First-principles data

1. rock-salt scandium monosulphide, +1.6% [001] uniaxial strain: PBEsol phonon-limited electrical resistivity ρc at 300 K 37.81 uOhm cm, electron-phonon mass enhancement parameter λ 0.887, electron mean free path (EMFP) at 300 K 2.774 nm; vs observed: unstrained ScS (Fm-3m): resistivity 20 μΩ cm (300 K); unstrained ScS (rocksalt, Fm-3m): electron–phonon coupling constant 0.61 (ceramic, by McMillan's formula, specific heat with McMillan formula)